Ga2CuPdCa [I-4m2, tetragonal]
functional: r2SCAN+SOC
volume: 18.4 Å³ per atom

Th2NAsO [P2/m, monoclinic]
functional: DFT-PBEsol
volume: 19.4 Å³ per atom

Ti2Ga3 [P4/m]
functional: DFT-PBEsol
volume: 15.2 Å³ per atom
observed: volume 15.84 Å³/atom (diffraction)

Ga2S5 [I4/m]
functional: DFT-r2SCAN
volume: 21.2 Å³ per atom

ordered Ta0.5Nb0.5P [Pc, monoclinic]
functional: DFT-r2SCAN
volume: 15.8 Å³ per atom

Au8TaSc [P4/m, tetragonal]
functional: BEEF-vdW
volume: 18.3 Å³ per atom

ordered Mg0.5Cd2.5Ga [Amm2, orthorhombic]
functional: PET-OMat-S (machine-learned potential)
remark: doubtful: it relaxed to a cell whose proportions differ from the given one's by over 8%
volume: 21.9 Å³ per atom

Zn3CdS3Se [Cm, monoclinic]
functional: Stillinger-Weber (force field)
volume: 21.8 Å³ per atom

Zn2AuZr [Fm-3m, cubic]
functional: PET-OMAD-S (machine-learned potential)
volume: 16.1 Å³ per atom

NiAg2Al5 [R3m]
functional: DFT-PBEsol
volume: 15.4 Å³ per atom

Ta2ScYO8 [C2, monoclinic]
functional: DFT-r2SCAN
volume: 11.7 Å³ per atom

Ga7Zn2Ca2Sr [R-3m, rhombohedral]
functional: PET-OMat-S (machine-learned potential)
volume: 20.8 Å³ per atom

InAu2Sb [Pm, monoclinic]
functional: DFT-PBEsol
volume: 21.4 Å³ per atom

Al2GaIn2Sb5 [I-4m2, tetragonal]
functional: DFT-r2SCAN
volume: 31.6 Å³ per atom

Ti3TeSe2 [C2/m]
functional: r2SCAN+D3(BJ)
volume: 19.8 Å³ per atom

Ti2VPt [Ama2]
functional: DFT-PBEsol
volume: 14.7 Å³ per atom

ordered Ba2Si0.5Ge0.5 [R-3m, rhombohedral]
functional: DFT-r2SCAN
volume: 42.8 Å³ per atom

ScSe2 [P-1]
functional: PET-OMAD-S+D3(BJ) (machine-learned potential)
volume: 22.6 Å³ per atom

Sn2Pd2Te7Se [P1, triclinic]
functional: DFT-PBEsol
volume: 27.9 Å³ per atom

ZnPbSe2 [P4/mmm]
functional: DFT-r2SCAN
volume: 24.6 Å³ per atom

Zn4CdIn3Ga4 [I4mm]
functional: DFT-r2SCAN
volume: 19.3 Å³ per atom

NbZrS3Te [Cm, monoclinic]
functional: rev-vdW-DF2
volume: 22.6 Å³ per atom

CrInCs2I6 [Fm-3m, cubic]
functional: DFT-r2SCAN
remark: not the ground state
volume: 43.2 Å³ per atom

InZn6Sr2 [P-3m1, trigonal]
functional: SevenNet-l3i5 (machine-learned potential)
volume: 22.0 Å³ per atom